DFT results

| compound | space group | system | theory | V/N [Å³ per atom] | measured |
|---|---|---|---|---|---|
| AuNi2W | I-4m2, tetragonal | - | DFT (PBEsol) | 13.1 | - |
| Au2CdSe3SiTe | Cm, monoclinic | - | r2SCAN meta-GGA | 26.6 | - |
| CoFe2 | I4/mmm, tetragonal | P = 12 GPa | HSE06 hybrid DFT | 11.2 | - |
| CSi4Sn | Cm, monoclinic | - | PET-OMat-S (machine-learned potential) | 19.0 | - |
| CdSe | R3m | -1% uniaxial strain along [1-100] | r2SCAN meta-GGA | 28.8 | unstrained CdSe (P63mc): volume 28.05 Å³/atom (diffraction) |
| HgSSe2Zn2 | Cm, monoclinic | - | r2SCAN+D3(BJ)-ATM | 23.3 | - |
| SrO2 | C2/c | - | PET-OMAD-S+D3(BJ) (machine-learned potential) | 14.3 | SrO2 (I4/mmm): volume 13.76 Å³/atom (diffraction) |
| BaZrN2 | P4/nmm | - | r2SCAN meta-GGA | 18.3 | - |
| As3B2In4Sb3 | P3m1, trigonal | - | DFT (PBEsol) | 26.1 | - |
| AsO8Sc2Ta | Cmmm, orthorhombic | - | HSE06 hybrid DFT | 11.1 | - |
| Au3PdTa2 | P4mm, tetragonal | - | AM05 | 16.5 | - |
| S2Se2Sn3Te2 | P3m1, trigonal | - | BEEF-vdW | 30.1 | - |
| TaNi3 | P63/mmc | - | EAM (force field) | 11.9 | TaNi3 (Pmmn): volume 12.22 Å³/atom (diffraction) |
| ordered Mo1.5W0.5N | Pmm2, orthorhombic | under uniaxial strain of +1% in the [001] direction | r2SCAN+SOC | 12.0 | - |
| Pb5S2Se2Te | R3m, rhombohedral | under uniaxial strain of -1% in the [0001] direction | r2SCAN meta-GGA | 29.2 | - |
| CuPtO3 | R-3 | - | r2SCAN meta-GGA | 10.7 | - |
| Cd2Pd6Pt3Tl | C2/m, monoclinic | - | HSE06 hybrid DFT | 16.2 | - |
| Ba3LaO4 | C2/m, monoclinic | biaxially strained by -1.5% in the (001) plane | SevenNet-0 (machine-learned potential) | 20.7 | - |
| AsCaPd2Si | Fmm2, orthorhombic | - | OFR2 | 17.7 | - |
| NbTaW2Si2 | Fmm2 | - | MS-B86bl | 15.2 | - |
| MgN2Zr | R-3m, rhombohedral | biaxially strained by +1% in the (0001) plane | r2SCAN meta-GGA | 11.6 | - |
| AgCu5 | P4/mmm, tetragonal | under uniaxial strain of +1.5% in the [110] direction | r2SCAN meta-GGA | 12.5 | - |
| Cu2GaAlO4 | P-6m2 | - | DFT (PBEsol) | 10.4 | - |
| Ag2Hf | P4/nmm, tetragonal | P = 7.5 GPa | TM | 17.5 | - |